Computed values

Q: What does DFT (PBEsol) give for Sc2GaAlO6 (P-6m2)?
A: The electron effective mass is 0.54 electron masses.

Task: estimate the LAK result for La₂RuAlO₆ (P4/mmm).
Answer: density of states within about 0.2 eV of the Fermi level 0.160 states/eV per atom and spin polarisation near the Fermi level -96.59 %

Q: What does HSE06 hybrid DFT give for antifluorite K₂Te (pressure: 3 GPa)?
A: The calculated smallest direct gap is 3.347 eV.

Q: What does PET-MAD-S 1.6+D3(BJ) (machine-learned potential) give for MgCdHg₂Te₄ (Pmm2) (-0.75% axial strain in the [001] direction)?
A: The volume is 34.3 Å³ per atom.

Task: estimate the DFT (PBE) result for Ga₂AlAs₃ (I4̄m2).
Answer: lattice constant a 4.067 Å, lattice constant c 17.18 Å, density 4.572 g/cm³, mean distance to the nearest neighbour 2.485 Å, shortest distance from As to its first shell of neighbours 2.481 Å and longest distance from As to its first shell of neighbours 2.492 Å

Q: What does AM05 give for GaPt₇ (Fm3̄m)?
A: The formation energy is -0.23 eV per atom.

Task: estimate the Stillinger-Weber (force field) result for ordered Cd₀.₂Hg₀.₈Se (I4̄m2).
Answer: volume 28.1 Å³ per atom

Q: What does DFT-LDA give for ScGe₂SbSe₅ (P3m1)?
A: The hole mass (harmonic mean over directions) is 1.042 m_e.

Task: estimate the DFT (PBEsol) result for Na₃P (Fm3̄m).
Answer: lowest optical phonon at the zone centre (negative if imaginary) 112.2 cm⁻¹

Task: estimate the DFT (PBEsol) result for Sr2CuCrO4 (P4/mmm) (remark: not the ground state).
Answer: lattice constant a 3.927 Å, lattice constant c 6.859 Å, density 5.569 g/cm³ and mean distance to the nearest neighbour 2.113 Å

Task: estimate the MEAM (force field) result for NiCu3 (Pmmm) (-2.4% biaxial strain in the (001) plane).
Answer: volume 11.3 Å³ per atom

Q: What does MACE-MPA-0 (machine-learned potential) give for BaSrHf₂O₆ (Fm3̄m)?
A: The bulk modulus is 162 GPa.

Q: What does HSE06 hybrid DFT give for Sr2TiMoO6 (I4/m) (-1% biaxial strain in the (110) plane)?
A: The magnetic moment is 0.20 μB per atom.

Task: estimate the DFT (PBE) result for Sn₂VSe₃Te₃ (P3m1) (remark: doubtful: it includes the strain energy of another functional's geometry).
Answer: formation energy -0.22 eV per atom

Task: estimate the rVV10 result for GeSb₂S₄ (R3m) (pressure: 1.5 GPa).
Answer: lowest optical phonon at the zone centre (negative if imaginary) 46.78 cm⁻¹

Q: What does DFT (PBEsol) give for BeZn₃S₄ (P3m1)?
A: The formation energy is -0.85 eV per atom.

Q: What does DFT (PBEsol) give for cubic perovskite KMnF₃ (lattice parameters set to RbMnF₃ values)?
A: The magnetic moment is 0.00 μB per atom.

Task: estimate the DFT (PBEsol) result for rock-salt AgCl.
Answer: volume 20.2 Å³ per atom
Experimentally, AgCl (Fm-3m) has a volume of 21.33 Å³/atom (diffraction).

Q: What does DFT (PBE) give for Ag₁₂Sn₃Sb (Pmm2)?
A: The formation energy is -0.01 eV per atom.

Q: What does HSE06 hybrid DFT give for BAl₃N₄ (P3m1)?
A: The calculated smallest direct gap is 5.519 eV.

Task: estimate the HSE06@PBE result for InAl3O6 (Cm) (-0.5% biaxial strain in the (001) plane).
Answer: calculated band gap 4.82 eV

Task: estimate the PET-OMat-S (machine-learned potential) result for PbTiCSn (P3m1).
Answer: lowest optical phonon at the zone centre (negative if imaginary) 34.45 cm⁻¹

Task: estimate the DFT (PBEsol) result for Ti₃Mn₃InAs (Amm2) (remark: doubtful).
Answer: lattice constant a 4.354 Å, lattice constant b 6.220 Å, lattice constant c 8.534 Å, density 7.158 g/cm³ and mean distance to the nearest neighbour 2.515 Å

Task: estimate the PET-OMat-S+D3(BJ) (machine-learned potential) result for ordered Hf₀.₇₅Zr₀.₂₅S₂ (C2/m) (-0.8% axial strain in the [001] direction).
Answer: energy relative to the unstrained cell 0.557 meV/atom and uniaxial stress, positive in tension -1.021 GPa

Task: estimate the GLLB-SC result for a sheet of InGe2SbS5.
Answer: hole mass (harmonic mean over directions) 0.819 m_e

Q: What does r2SCAN meta-GGA give for LaSc₂AlO₆ (Pmn2₁)?
A: The electron effective mass is 1.91 electron masses.

Task: estimate the HSE06+D3(BJ) result for AgAu2N (P4/mmm) (-0.5% biaxial strain in the (001) plane).
Answer: calculated smallest direct gap 1.035 eV

Q: What does HSE06@PBE give for ordered Ge₀.₅Si₂.₅N₄ (Pm) ((010) biaxial strain, ε_∥ = +2.4%, ε_⊥ = 0)?
A: The calculated smallest direct gap is 5.372 eV.

Task: estimate the LAK result for ZrSi3C2Ge2 (R3m) (remark: doubtful).
Answer: density of states within about 0.2 eV of the Fermi level 0.321 states/eV per atom

Q: What does r2SCAN meta-GGA give for Cd₆Se₅Te (Cm)?
A: The formation energy is -0.71 eV per atom.

Q: What does PET-OMat-S (machine-learned potential) give for NiFe (Pm3̄m)?
A: The volume is 11.4 Å³ per atom.
Experiment gives NiFe (P4/mmm) a volume of 11.49 Å³/atom (diffraction).

Q: What does DFT (PBE) give for LiGaAsCl (I2₁2₁2₁) (remark: doubtful)?
A: The mean distance from the Li site to its 4 nearest neighbours is 2.539 Å.